tetragonal BaAuZn2Si in I4mm | HSEsol+SOC | V/N: 21 Å³ per atom
tetragonal ZnZrRh in P4/nmm | vdW-DF3-opt1 | V/N: 16 Å³ per atom
rhombohedral ordered Hg0.25Zn0.75Se0.75Te0.25 in R3m | Stillinger-Weber (force field) | V/N: 25 Å³ per atom
tetragonal MoMn4 in I4/m | DFT-r2SCAN (remark: doubtful) | V/N: 15 Å³ per atom
Ta2RuCu in Cmmm | DFT-r2SCAN | V/N: 15 Å³ per atom
NbW4Mo in C2/m, +3% uniaxial strain along [010] | MACE-MPA-0 (machine-learned potential) | V/N: 17 Å³ per atom
rhombohedral CeOHI in R-3m | MACE-MPA-0+D3(BJ) (machine-learned potential) | V/N: 19 Å³ per atom
wolframite-type ScTaO4 in P2/c | DFT-HSE06 | V/N: 12 Å³ per atom
tetragonal Ti2Co in I4/mmm, P = 8 GPa | HISS | V/N: 14 Å³ per atom [expt.: Ti2Co (Fd-3m) at ambient pressure: volume = 12.70 Å³/atom (diffraction)]
A15 Mo3Ge | DFT-HSE06 | V/N: 15 Å³ per atom
tetragonal ordered V2Te0.75Se0.25 in I4mm | rVV10 | V/N: 18 Å³ per atom
monoclinic ordered CdPbP0.5Sb1.5 in C2 | HISS | V/N: 33 Å³ per atom
triclinic CdGaAlSSe3 in P1 | SevenNet-0 (machine-learned potential) | V/N: 26 Å³ per atom
CdPb3S3Se in Pmmm | DFT-PBEsol | V/N: 25 Å³ per atom
diboron trioxide-II | r²SCAN+D3(BJ) | V/N: 7 Å³ per atom [expt.: B2O3 (P3121): volume = 9.05 Å³/atom (diffraction)]
tetragonal SrAl2Te4 in P4/nbm, (110)-plane biaxial strain: -3% | DFT-r2SCAN | V/N: 32 Å³ per atom
B2 RuAl in Pm-3m | vdW-DF-cx | V/N: 13 Å³ per atom [expt.: volume = 13.39 Å³/atom (diffraction)]
cubic ScTa2 in Fd-3m | SCAN | V/N: 20 Å³ per atom
LiF in Fm-3m | DFT-HSE06 | V/N: 8 Å³ per atom [expt.: volume = 8.17 Å³/atom (diffraction)]
tetragonal ordered Na0.5Li1.5Te in P-4m2 | DFT-PBEsol | V/N: 25 Å³ per atom
orthorhombic SrZnGa in Imm2 | HSE03+SOC | V/N: 24 Å³ per atom
trigonal Ca3Be2Cu2As4 in P-3m1 | PET-OMAD-S (machine-learned potential) | V/N: 19 Å³ per atom
rhombohedral Lu2AsBi in R-3m, (0001)-plane biaxial strain: +1.2% | HISS | V/N: 27 Å³ per atom
monoclinic TiP4 in C2/m | PET-OMat-S (machine-learned potential) | V/N: 17 Å³ per atom